DFT results

Formula & Space group & Case & Method & Remark & Result & expt. \\
\hline
karrooite (MgTi2O5) & - & - & GGA-PBE & - & a-axis lattice constant 3.755 Å; lattice parameter b 9.814 Å; c 10.12 Å; calculated density 3.565 g/cc; mean nearest-neighbour distance 1.900 Å & a = 3.745, b = 9.728, c = 9.99 Å (diffraction, on the paper's own axes), density = 3.58 g/cm³ \\
GeBi3SbTe7 & P3m1 & under biaxial strain of -1.5% in the (0001) plane & rev-vdW-DF2 & - & a-axis lattice constant 4.302 Å; c 24.32 Å; calculated density 7.304 g/cc; mean nearest-neighbour distance 3.050 Å; shortest Bi–neighbor distance in the first coordination shell 3.063 Å; longest Bi bond length in the first coordination shell 3.264 Å & - \\
Sc2Pt8GaSb & R3m & at 3 GPa & GGA-PBEsol & - & a-axis lattice constant 5.233 Å; c 25.89 Å; calculated density 14.95 g/cc; mean nearest-neighbour distance 2.689 Å & - \\
Ta3W2C5 & R-3m & - & GGA-PBEsol & - & a-axis lattice constant 3.114 Å; c 38.16 Å; calculated density 15.09 g/cc; mean nearest-neighbour distance 2.192 Å; shortest C–neighbor distance in the first coordination shell 2.160 Å; longest C bond length in the first coordination shell 2.219 Å & - \\
CuCrO2 & C2/m & - & GGA-PBEsol & - & a-axis lattice constant 4.927 Å; lattice parameter b 2.958 Å; c 5.989 Å; calculated density 5.812 g/cc; mean nearest-neighbour distance 1.882 Å; conventional unit cell angle β 105.0 deg & - \\
InCuO & P4322 & at 6 GPa & r2SCAN meta-GGA & doubtful & a-axis lattice constant 4.694 Å; c 9.019 Å & - \\
Cs2MnP2O7 & Cc & - & PBE+U & - & a-axis lattice constant 7.802 Å; lattice parameter b 13.12 Å; c 10.35 Å; conventional unit cell angle β 112.1 deg & - \\
WMoSSe3 & P3m1 & -1% biaxial strain in the (0001) plane & PBE+D3(BJ) & - & a-axis lattice constant 3.213 Å; c 12.65 Å; calculated density 8.058 g/cc; mean nearest-neighbour distance 2.484 Å; shortest Se–neighbor distance in the first coordination shell 2.515 Å; longest Se bond length in the first coordination shell 2.532 Å & - \\
CoNb3S6 & P6_322 & under biaxial strain of -3% in the (0001) plane & GGA-PBEsol & - & a-axis lattice constant 5.512 Å; c 11.63 Å; calculated density 5.751 g/cc; mean nearest-neighbour distance 2.305 Å; shortest S–neighbor distance in the first coordination shell 2.253 Å; longest S bond length in the first coordination shell 2.471 Å & unstrained CoNb3S6 (P6322): density = 5.14 g/cm³ (X-ray); unstrained CoNb3S6 (ordered 2s-NbS2 superstructure, P6322): a = 5.768, c = 11.886 Å (X-ray powder diffraction) \\
ordered Sn0.125Si0.875 & Pm & - & GGA-PBE & - & a-axis lattice constant 7.934 Å; lattice parameter b 3.963 Å; c 11.90 Å; calculated density 2.966 g/cc; mean nearest-neighbour distance 2.394 Å; conventional unit cell angle β 109.4 deg & - \\
ordered In0.75Al0.25As & Cm & uniaxially strained by +2% along [100] & GGA-PBE & - & a-axis lattice constant 14.49 Å; lattice parameter b 4.275 Å; c 7.385 Å; calculated density 4.955 g/cc; mean nearest-neighbour distance 2.587 Å; shortest In–neighbor distance in the first coordination shell 2.646 Å & - \\
TiSnSi2O8 & P3 & P3 order with 100% unlike pairs & GGA-PBE & - & a-axis lattice constant 5.563 Å; c 9.314 Å; calculated density 2.333 g/cc; mean nearest-neighbour distance 1.669 Å & - \\
MgCdZnO3 & Imm2 & uniaxially strained by +1.5% along [100] & GGA-PBE & - & a-axis lattice constant 3.423 Å; lattice parameter b 3.395 Å; c 14.22 Å; calculated density 5.025 g/cc; mean nearest-neighbour distance 2.043 Å; shortest O–neighbor distance in the first coordination shell 1.999 Å & - \\
ordered NiGe0.25Si0.75 & Pm & uniaxially strained by +1.6% along [001] & GGA-PBE & - & a-axis lattice constant 5.222 Å; lattice parameter b 3.366 Å; c 5.763 Å; calculated density 6.420 g/cc; mean nearest-neighbour distance 2.306 Å; shortest Si–neighbor distance in the first coordination shell 2.283 Å & - \\
B20 MnSi & P213 & - & GGA-PBEsol & - & a-axis lattice constant 4.470 Å; calculated density 6.173 g/cc; mean nearest-neighbour distance 2.258 Å; shortest Mn–neighbor distance in the first coordination shell 2.258 Å; longest Mn bond length in the first coordination shell 2.742 Å & a = 4.558 Å (B20, powder, 298 K, XRD Rietveld refinement), density = 5.9 g/cm³ (288 K) \\
In2Ga2AlP5 & R3m & - & GGA-PBE & - & a-axis lattice constant 4.023 Å; c 49.42 Å; calculated density 3.963 g/cc; mean nearest-neighbour distance 2.419 Å; shortest Ga–neighbor distance in the first coordination shell 2.377 Å; longest Ga bond length in the first coordination shell 2.442 Å & - \\
ordered Mg0.75Zn0.25S & P3m1 & - & r2SCAN meta-GGA & - & a-axis lattice constant 3.952 Å; c 12.90 Å; calculated density 2.536 g/cc; mean nearest-neighbour distance 2.402 Å & - \\
Ga5AlN6 & Cm & - & GGA-PBEsol & - & a-axis lattice constant 16.46 Å; lattice parameter b 3.170 Å; c 5.155 Å; calculated density 5.674 g/cc; mean nearest-neighbour distance 1.927 Å; conventional unit cell angle β 90.03 deg & - \\
YScGaN3 & Cm & - & GGA-PBEsol & - & a-axis lattice constant 14.32 Å; lattice parameter b 3.209 Å; c 6.337 Å; calculated density 5.741 g/cc; mean nearest-neighbour distance 2.151 Å; conventional unit cell angle β 102.7 deg & - \\
CsTlNb2O7 & P4/mmm & - & GGA-PBEsol & - & a-axis lattice constant 3.846 Å; c 11.47 Å; calculated density 6.216 g/cc; mean nearest-neighbour distance 2.111 Å; shortest Nb–neighbor distance in the first coordination shell 1.779 Å; longest Nb bond length in the first coordination shell 1.969 Å & - \\
Lu2Co2In & P4/mbm & - & GGA-PBE & - & a-axis lattice constant 6.988 Å; c 3.870 Å & - \\
TaNbO5 & Pmn21 & +1% uniaxial strain along [001] & GGA-PBE & - & a-axis lattice constant 3.840 Å; lattice parameter b 3.943 Å; c 13.20 Å; calculated density 5.883 g/cc; mean nearest-neighbour distance 1.888 Å; shortest O–neighbor distance in the first coordination shell 1.798 Å & - \\
Ag2V3S6Te & P-62m & - & r2SCAN meta-GGA & - & a-axis lattice constant 5.532 Å; c 8.037 Å; calculated density 5.368 g/cc; mean nearest-neighbour distance 2.399 Å; shortest Te–neighbor distance in the first coordination shell 2.634 Å; longest Te bond length in the first coordination shell 2.634 Å & a = 5.535, c = 8.025 Å (293 K, diffraction) \\
NdMn4Bi12 & Im-3 & - & GGA-PBE & - & a-axis lattice constant 9.980 Å & - \\
CsLuTi2O6 & Amm2 & under 4.5 GPa & r2SCAN meta-GGA & - & a-axis lattice constant 7.649 Å; lattice parameter b 5.608 Å; c 5.700 Å; calculated density 6.786 g/cc; mean nearest-neighbour distance 2.007 Å; shortest Cs–neighbor distance in the first coordination shell 2.804 Å & - \\
Hf4CN3 & Pmmm & uniaxially strained by +1.2% along [001] & GGA-PBE & - & a-axis lattice constant 3.219 Å; lattice parameter b 4.544 Å; c 6.541 Å; calculated density 13.33 g/cc; mean nearest-neighbour distance 2.272 Å; shortest Hf–neighbor distance in the first coordination shell 2.271 Å & - \\
BN & Fmm2 & under biaxial strain of +1.2% in the (010) plane & rev-vdW-DF2 & - & a-axis lattice constant 2.543 Å; lattice parameter b 6.564 Å; c 4.397 Å; calculated density 2.247 g/cc; mean nearest-neighbour distance 1.467 Å; shortest N–neighbor distance in the first coordination shell 1.467 Å & unstrained BN (cubic, F-43m): density = 3.5 g/cm³ (298 K) \\
ordered Cd0.75Hg0.25Te & R3m & - & GGA-PBE & - & a-axis lattice constant 4.689 Å; c 45.88 Å; calculated density 5.976 g/cc; mean nearest-neighbour distance 2.869 Å & - \\
KLaRu2O6 & P4/mmm & - & GGA-PBEsol & - & a-axis lattice constant 3.950 Å; c 7.640 Å; calculated density 6.635 g/cc; mean nearest-neighbour distance 2.091 Å; shortest O–neighbor distance in the first coordination shell 1.861 Å; longest O bond length in the first coordination shell 1.993 Å & - \\
EuGa2S2Se2 & Pm & +1.5% biaxial strain in the (001) plane & GGA-PBE & - & a-axis lattice constant 6.209 Å; lattice parameter b 10.86 Å; c 6.199 Å; calculated density 4.711 g/cc; mean nearest-neighbour distance 2.471 Å; shortest Se–neighbor distance in the first coordination shell 2.419 Å & - \\
FeSb2 & Pnnm & - & GGA-PBEsol & - & a-axis lattice constant 5.775 Å; lattice parameter b 6.428 Å; c 3.118 Å; calculated density 8.588 g/cc; mean nearest-neighbour distance 2.525 Å; shortest Sb–neighbor distance in the first coordination shell 2.525 Å & a = 5.821, b = 6.51, c = 3.167 Å (marcasite, 20 K, synchrotron powder XRD, on the paper's own axes), density = 8.27 g/cm³ (seinajokite, marcasite type) \\
HfSe2 & P42/nmc & at 1.5 GPa & GGA-PBE & - & a-axis lattice constant 4.586 Å; c 6.701 Å; calculated density 7.929 g/cc; mean nearest-neighbour distance 2.664 Å; shortest Hf–neighbor distance in the first coordination shell 2.664 Å; longest Hf bond length in the first coordination shell 2.664 Å & HfSe2 (P-3m1) at ambient pressure: density = 7.46 g/cm³ \\